Simulation summary

| formula | symmetry | system | expt. | method | remark | result |
|---|---|---|---|---|---|---|
| AgGaS2 | Pna21, orthorhombic | - | AgGaS2 (I-42d): formation enthalpy = -302.8 kJ/mol (298 K, EMF) | DFT (PBEsol) | - | formation enthalpy -0.53 eV per atom |
| BaYZn2Ge2 | P63/mmc, hexagonal | V_Y[0] defect, 36-atom supercell | - | r2SCAN+SOC | - | density of electronic states g(E) within roughly 0.4 eV on either side of the Fermi level 0.399 states/eV per atom |
| ordered GaP0.25As0.75 | P3m1, trigonal | - | GaP0.25As0.75 (alloy, F-43m): band gap = 1.72 eV (film, photoluminescence) | hybrid DFT (HSE06) | - | calculated largest energy gap near the Fermi level 1.380 eV; calculated highest occupied to lowest unoccupied eigenvalue gap 1.380 eV |
| Ta2WSe2Te4 | P3m1 | As substituting for Se (site 1 of 2), 1 in 8 | - | hybrid DFT (HSE06) | doubtful: the cells may differ in a second way, such as a distortion that only some of them made, so their differences needn't come from the stated change | density of electronic states g(E) within roughly 0.4 eV on either side of the Fermi level 0.416 states/eV per atom |